Computed values

| formula | symmetry | case | theory | remark | formation enthalpy [eV per atom] | experimental value |
|---|---|---|---|---|---|---|
| Fe0.25Cr0.75 | Im-3m | random alloy | r2SCAN | One of its two starts of the spins gave no result, and may have been far lower, so its energies are only upper limits | 0.22 | - |
| Cu2Mg0.25Mn0.75SiSe4 | Pmn21 | random alloy | r2SCAN | - | -0.54 | - |
| Zr2Si0.5Co0.5 | I4/mcm | random alloy | r2SCAN | - | -0.44 | - |
| B₀.₉₃₃Cr₀.₀₆₇As | F4̄3m | random alloy | r2SCAN | - | -0.03 | - |
| GaTe₀.₂₅S₀.₇₅ | P6₃/mmc | random alloy | r²SCAN+rVV10 | - | -0.66 | - |
| Sr5Mo2N7 | P-1 | - | r2SCAN | - | -1.11 | - |
| SbSeI | P2₁/m | - | r²SCAN+rVV10 | - | -0.33 | SbSeI (Pnma): formation enthalpy -77.31 kJ/mol (powder, 298 K, electromotive force) |
| CaMg₂(SO₄)₃ | P6₃/m | - | r2SCAN | - | -2.21 | - |
| La₃Ir₀.₁₂₅Ta₀.₈₇₅O₇ | Cmcm | random alloy | r2SCAN | The cell didn't keep the structure that is given, since the atoms of one kind of site moved 0.14 Å together, so its values are those of a distorted form | -3.55 | - |
| Ti₅Ga₂C₃ | R3̄m | - | r2SCAN | - | -0.90 | - |
| MoNF₃ | P1̄ | - | r²SCAN+rVV10 | - | -2.02 | - |
| ZnSn₀.₇₅Si₀.₂₅As₂ | I4̄2d | random alloy | r²SCAN+rVV10 | - | -0.24 | - |